Calculated properties

When LaIrAl6 (P4/mmm) is calculated with r²SCAN, the lattice parameter a is 4.293 Å, the lattice constant c is 8.407 Å, the mass density is 5.284 g/cm3 and the avg. NN distance rNN is 2.622 Å.
When rhombohedral Zn4HgSSe4 (R3m) (-1% biaxial strain parallel to (10-10)) is calculated with r²SCAN (remark: without LO-TO splitting), the top zone-centre optical mode is 323 cm^-1.
When tetragonal ScBaO2F (P4/mmm) is calculated with r²SCAN, the formation energy from the elements is -3.7 eV/atom.
When hexagonal AlCuNiTi (P-6m2) is calculated with r²SCAN, the mass density is 6.084 g/cm3, the avg. NN distance rNN is 2.442 Å, the lattice parameter a is 4.055 Å, the lattice constant c is 7.554 Å and the first-shell ⟨d⟩ at the Ti site is 2.709 Å.
We ran r2SCAN+D3(BJ)-ATM on cubic V4TaHf (F-43m) and found that its V/N is 15 Å³/atom.
We ran r²SCAN on Ga3Al2N5 (I-4m2) (at 4 GPa) and found that its volume change is -1.872 %.
We ran HISS on trigonal PbCdSeTe (P3m1) (in the CdSnSeTe lattice) and found that its theoretical smallest direct gap is 0.255 eV.
We ran r²SCAN on monoclinic Zr3HfO2 (C2/m) and found that its average distance from Zr to its 3 nearest neighbors is 2.294 Å and its average distance from Hf to its 3 nearest neighbors is 2.268 Å.
When Rb2MgCdF6 (Fm-3m) (+1.5% biaxial strain in the (001) plane) is calculated with HSEsol, the theoretical band gap is 7.1 eV.
When CaF2-type cobalt disilicide (+1% biaxial strain parallel to (111)) is calculated with r²SCAN, the near-Fermi-level density of states (DOS, window half-width ≈ 0.2 eV) is 0.329 states/eV per atom, the Fermi velocity averaged over the Fermi surface is 7.728 10⁵ m/s, the direction-averaged Drude plasma frequency is 6.495 eV, the in-plane Drude plasma frequency is 6.478 eV, the Drude plasma frequency for light polarized along c is 6.528 eV and the (ρλ)_avg over directions is 9.398 10⁻¹⁶ Ω m². When unstrained CoSi2 (Fm-3m) is measured, the plasma energy is 5.8 eV (optical).
We ran MACE-MPA-0 (machine-learned potential) on hexagonal-diamond germanium (P63/mmc) (uniaxially strained by -1% along [1-100]) and found that its V/N is 23 Å³/atom. In the lab, unstrained Ge (Fd-3m) shows a volume of 22.64 Å³/atom (298 K, diffraction).
We ran GGA-PBEsol on orthorhombic Lu4PbBaO8 (Amm2) and found that its V/N is 14 Å³/atom.
When tetragonal ZnVHf (P4/nmm) is calculated with GGA-PBEsol, the formation energy from the elements is 0.0 eV/atom.
When hexagonal Co3AlGe2 (P6/mmm) (in the SnCo3Ge2 lattice) is calculated with r2SCAN+rVV10, the near-Fermi-level density of states (DOS, window half-width ≈ 0.2 eV) is 0.684 states/eV per atom, the spin polarisation in the vicinity of the Fermi level is -49.83 % and the maximum local spin moment is 0.166 μB.
We ran PET-OMat-S (machine-learned potential) on Ta10AgAu (C2/m) and found that its formation energy from the elements is 0.1 eV/atom.
We ran AM05 on Li2Cu2SeTe (P-6m2) and found that its theoretical band gap is 0.0 eV.
We ran HSEsol on rhombohedral Hg2Mg3Te5 (R3m) (under an applied pressure of 4 GPa) and found that its V/N is 31 Å³/atom.
We ran r²SCAN on triclinic BeNa2GeSe3S (P1) (+1.5% biaxial strain parallel to (001)) and found that its frequency of the lowest Γ-point optical mode (negative values denote imaginary frequencies) is 68.66 cm^-1, its average electronic part of the relative permittivity is 5.017 and its isotropically averaged refractive index n(λ → ∞) is 2.240.
We ran HSE on Rb2TeBr4I2 (I4/m) and found that its θD from the mean sound velocity is 91.61 K.
We ran LMBJ on InGa2PAs2 (Cm) and found that its harmonic mean of the directional hole effective masses is 0.210 m0.
We ran r²SCAN on monoclinic Sn3PdLa2 (Cm) and found that its mass density is 7.660 g/cm3, its avg. NN distance rNN is 2.908 Å, its lattice parameter a is 11.64 Å, its b-axis lattice constant is 4.745 Å, its lattice constant c is 7.662 Å and its lattice angle β of the conventional cell is 130.7 deg.
We ran MACE-MPA-0 (machine-learned potential) on tetragonal Co5Cr (P4/mmm) and found that its formation energy from the elements is 0.1 eV/atom.
When PbZnSSe (P63mc) (at 2 GPa) is calculated with TPSSh, the theoretical band gap is 1.0 eV.
When tetragonal VCdAg2Te4 (I-42m) (uniaxially strained by -0.5% along [001]) is calculated with r²SCAN, the lattice parameter a is 6.354 Å, the lattice constant c is 12.62 Å, the mass density is 5.796 g/cm3, the avg. NN distance rNN is 2.668 Å, the shortest V nearest-neighbour distance is 2.588 Å and the distance from V to its farthest first-shell neighbor is 2.588 Å.
We ran PBEsol+U on VSnO4 (Cmmm) and found that its maximum local spin moment is 1.037 μB.
We ran DFT-LDA on cubic SnAg2Ca (Fm-3m) and found that its near-Fermi-level density of states (DOS, window half-width ≈ 0.2 eV) is 0.247 states/eV per atom.
We ran HSE on cubic Cu4ScLi (F-43m) and found that its bulk elastic modulus is 88 GPa.
When C54 Al2Ru (under an applied pressure of 2 GPa) is calculated with GGA-PBEsol, the Voigt–Reuss–Hill shear modulus is 113.5 GPa, the Young's modulus (Voigt–Reuss–Hill average) is 283.7 GPa, the Hill-averaged Poisson ratio is 0.249, the longitudinal sound velocity vl (polycrystalline) is 7.330 km s⁻¹, the shear sound speed (polycrystalline) is 4.235 km s⁻¹ and the θD from the mean sound velocity is 587.0 K. As measured, Al2Ru (orthorhombic TiSi2 type, Fddd) at ambient pressure has a Debye temperature of 520 K (ceramic, from elastic constants, ultrasonic pulse echo).
When tetragonal AuRb2H5 (I4mm) (+2.4% biaxial strain parallel to (001)) is calculated with HISS+SOC, the V/N is 20 Å³/atom.
When HP1-silicon disulfide is calculated with HSE06+D3, the theoretical smallest direct gap is 4.530 eV.
When orthorhombic InTlF2 (Imma) is calculated with rVV10 (remark: doubtful: the cell and its end members may not have kept one structure), the mixing energy relative to TlF and InF in the P4/nmm structure is -2.209 meV per atom.
When tetragonal HgKCsO2 (I4mm) (in the CsRbHgO2 lattice) is calculated with HSE, the theoretical smallest direct gap is 3.444 eV.